C3H5ClN4O4 (P21/c): calculated and measured properties

Volume: lab: 10.99 Å³/atom (150 K, diffraction) | calculated: r2SCAN+rVV10 10.36 Å³/atom